When monoclinic NbMoS4 (Cm) is calculated with r2SCAN+D3(BJ) (remark: doubtful), the density of states within about 0.4 eV of the Fermi level is 0.408 states/eV per atom. We ran PBEsol on a rhombohedral CoNiSi4(11-20) slab (R-3m) (film 7.5 angstroms in thickness) and found that its work function is 5.03 eV. We ran LDA on a tetragonal PbI2(001) slab (P42/mnm) (film 4.7 angstroms in thickness) and found that its electron affinity is 3.84 eV. When a beta-SiC(110) slab (H-capped slab of thickness 7.7 Å) is calculated with r²SCAN, the distance between the film's outermost nuclei other than H is 6.145 Å and the shortest distance between two atoms other than H is 1.868 Å. When a (110) film of W (about 9 Å thick) is calculated with LDA, the work function is 5.07 eV. We ran PBEsol on the (100) surface of MnFeCo (Fmm2) (6.8 Å film) and found that its mean distance to the nearest neighbour is 2.361 Å, its distance between the film's outermost nuclei is 5.858 Å and its shortest distance between two atoms is 2.291 Å. We ran PBE+D3(BJ) on orthorhombic PbO (Pmn21) (remark: doubtful) and found that its mean electron mass is 0.27 electron masses. When a P substitutional on Si (P_Si) (site 1 of 5) in trigonal SnSi5C6 (P3m1) (site fraction 1/15) is calculated with PBE, the substitution energy is 1.86 eV. When a neutral B interstitial in WMoN2 (P3m1) (36-atom cell, from the pure elements) is calculated with r²SCAN (remark: doubtful: it includes the strain energy of another functional's geometry), the defect formation energy is -0.20 eV. We ran LDA on a Ge substitutional on As (Ge_As) (site 1 of 4) in monoclinic ordered InP0.2As0.8 (Cm) (site fraction 1/12) (remark: doubtful: it includes the strain energy of another functional's geometry) and found that its substitution energy is 1.11 eV. We ran PET-OMat-S (machine-learned potential) on the (010) surface of Hf2ZrMoC4 (C2/m) (4.9 Å film) and found that its surface energy is 3.04 J/m². When a monoclinic Ge2ScSbTe5(010) slab (Cm) (film 8.9 angstroms in thickness) is calculated with PBEsol, the mean distance to the nearest neighbour is 2.780 Å, the distance between the film's outermost nuclei is 6.600 Å and the shortest distance between two atoms is 2.678 Å. When the (010) surface of TiSiN2O (Cc) (5.8 Å film) is calculated with TPSS (remark: doubtful: it includes the strain energy of another functional's geometry), the surface energy is 1.53 J/m². We ran LDA on rhombohedral Sc2Te3 (R-3m) (remark: doubtful: it includes the strain energy of another functional's geometry) and found that its energy of formation is -1.22 eV per atom. When monoclinic Li2CuTeS3I (Cm) is calculated with HSE06, the calculated band gap is 2.23 eV. When an orthorhombic Ni3Fe(100) slab (Pmmn) (film 6.0 angstroms in thickness) is calculated with PBEsol, the surface energy is 2.36 J/m². When an isolated sheet of monoclinic ordered In0.75Ga0.25Se (Pm) (number of layers: 2) is calculated with HSE06 (remark: doubtful), the electron affinity is 4.29 eV. When the neutral N interstitial (N_i) in monoclinic TiWAl6 (C2/m) (cell size N_atoms = 24) is calculated with PBE, the largest shift of a host atom is 0.092 Å. We ran PBE on a thin film exposing the (11-20) face of HfAl (ca. 8 Å thick, outermost aluminum exchanged for magnesium) and found that its mean distance to the nearest neighbour is 2.929 Å, its height between the outermost atoms is 6.391 Å and its distance from a replaced site to the nearest atom of the rest of the film is 3.009 Å. We ran non-SCC DFTB+LJ (tight binding) on an isolated sheet of rhombohedral BN (number of layers: 2) and found that its mean electron mass is 0.54 electron masses. We ran LAK on perovskite BaSnO3 and found that its bulk modulus is 157 GPa. Experimentally, BaSnO3 (Pm-3m) has a bulk modulus of 178 GPa (cubic perovskite, powder, high-pressure x-ray diffraction). We ran PBEsol on a neutral Si interstitial in SnSi5Ge6 (Pmm2) (24-atom cell) and found that its largest shift of a host atom is 0.222 Å. We ran MACE-MPA-0+D3(BJ) (machine-learned potential) on monoclinic Hf2ZrS6 (C2/m) and found that its bulk modulus is 47 GPa. When a neutral native Se interstitial (Se_i) in hexagonal WSeTe (P-6m2) (cell size N_atoms = 24) is calculated with rev-vdW-DF2 (remark: doubtful), the net spin moment of the cell is 0.434 μB and the largest spin moment on one atom is 0.118 μB. We ran PET-MAD-S 1.6 (machine-learned potential) on a trigonal Ga3AsSb2(11-20) slab (P3m1) (film 4.3 angstroms in thickness) and found that its surface energy is 0.47 J/m². When the (11-20) surface of MgZrN2 (R-3m) (4.8 Å film) is calculated with r2SCAN+rVV10, the ionization potential is 3.55 eV. When alpha-CsSO2F (Pnma) is calculated with PBEsol, the volume is 22.0 Å³ per atom. We ran r2SCAN+rVV10 on a tetragonal MnFeNi(110) slab (I4mm) (film 5.2 angstroms in thickness) and found that its work function is 4.42 eV. We ran PBEsol on a Sn substitutional on Ga (Sn_Ga) in cubic LiAg2Ga (Fm-3m) (site fraction 1/8) and found that its lattice constant a is 6.287 Å, its mean distance from the doped site to its 8 nearest neighbours is 2.821 Å and its change in volume per atom is 1.921 %. When an isolated sheet of TlF-I (1L nanosheet) is calculated with LDA, the ionization potential is 6.05 eV. When rhombohedral ordered Ge1.5Si1.5N4 (R-3m) is calculated with PBE, the static permittivity is 15.4. We ran PBEsol on a neutral Al-site vacancy (V_Al) (11-fold site) in trigonal Pt2Al3 (P-3m1) (cell size N_atoms = 30) and found that its density of states within about 0.4 eV of the Fermi level is 0.264 states/eV per atom.